When the (111) surface of Rh (space group Fm-3m) (10.9 Å film) is calculated with PBEsol, the work function Φ is 5.32 eV. When it is measured, the work function is 5.46 eV (single crystal, (111) face, recommended value from a review of measurements).

We ran PBEsol on the (100) surface of PtNiSi2 (space group Pmn21) (3.5 Å film) and found that its work function Φ is 5.01 eV.

We ran PBE on La substituting for Ta in a sheet of TaWS4 (1 in 6) and found that its work function Φ is 5.77 eV.

When the (100) surface of NbMo2 (space group Fmmm) (7.9 Å film) is calculated with PBEsol, the work function Φ is 4.07 eV.

When a (010) slab of monoclinic TaVH (space group Cm, monoclinic) (4.8 Å film) is calculated with PBE, the work function Φ is 3.64 eV.

We ran PBE on a (001) slab of orthorhombic SrAg2Hg (space group Cmcm, orthorhombic) (11.3 Å film) and found that its work function Φ is 3.62 eV.

When the (010) surface of NbMo (space group Cmmm) (18.4 Å film) is calculated with PBE, the work function Φ is 4.48 eV.

We ran r2SCAN on a (11-20) slab of hexagonal MoRu (space group P-6m2, hexagonal) (8.3 Å film) and found that its work function Φ is 4.16 eV.